Calculated properties

Compound & Symmetry & Case & lab value & Method & Remark & Result \\
\hline
WMoSTe2Se & #31 & biaxially strained by +3.6% in the (010) plane & - & PBE+D3(BJ) & doubtful: the gap is so narrow that the bands may be inverted & hole effective mass (harmonic mean over directions) 0.850 m0 \\
CaPbO2 & #51 & - & - & DFT (r2SCAN) & - & hole effective mass (harmonic mean over directions) 0.356 m0 \\
ordered Mg0.5Zn0.5Cl2 & #12 & biaxially strained by +1.2% in the (100) plane & - & PBE+D3(BJ) & doubtful & hole effective mass (harmonic mean over directions) 1.814 m0 \\
marcasite-type FeP2 & #58 & - & - & DFT (PBE) & doubtful & hole effective mass (harmonic mean over directions) 1.659 m0 \\
1T-HfS2 & - & - & - & PBE+D3(BJ) & - & hole effective mass (harmonic mean over directions) 0.664 m0 \\
Cs2PdI6 & #139 & biaxially strained by +0.5% in the (001) plane & - & DFT (r2SCAN) & doubtful & hole effective mass (harmonic mean over directions) 1.024 m0 \\
ZnSe & R3m & on the lattice of ZnS & unstrained ZnSe (F-43m): hole mass = 0.6 m_e (density-of-states) & mBJ & - & hole effective mass (harmonic mean over directions) 0.412 m0 \\
Rb2SeCl3I3 & #160 & at 2 GPa & - & PBE+D3(BJ) & - & hole effective mass (harmonic mean over directions) 0.882 m0 \\
LaScB2O6 & #148 & -1.5% uniaxial strain parallel to [11-20] & - & DFT (PBEsol) & doubtful & hole effective mass (harmonic mean over directions) 1.776 m0 \\
ordered Ga0.25Al0.75N & #115 & biaxially strained by -3.6% in the (110) plane & - & DFT (r2SCAN) & doubtful & hole effective mass (harmonic mean over directions) 1.022 m0 \\
SiCO4 & #4 & - & - & DFT (PBEsol) & doubtful & hole effective mass (harmonic mean over directions) 2.703 m0 \\
BiCrO3 & #155 & - & BiCrO3 (monoclinic distorted perovskite, C2/c): ordered moment = 2.55 μB (powder, for Cr, neutron diffraction) & DFT (PBE) & - & hole effective mass (harmonic mean over directions) 0.780 m0; largest local spin magnetic moment μ_spin 3.031 μ_B \\
InSbSe3 & - & sheet & - & DFT (PBE) & - & hole effective mass (harmonic mean over directions) 0.389 m0 \\
Pb3PtS8 & R-3m & - & - & GLLB-SC & - & hole effective mass (harmonic mean over directions) 1.652 m0 \\
24R-SiC & #160 & biaxially strained by +2% in the (0001) plane & SiC (6H, P63mc): hole mass = 1 m_e (p-type, Hall measurements) & vdW-DF & - & hole effective mass (harmonic mean over directions) 0.538 m0 \\
Cs2Ge2Cl3Br3 & P-4m2 & - & - & DFT (PBE) & - & hole effective mass (harmonic mean over directions) 0.097 m0 \\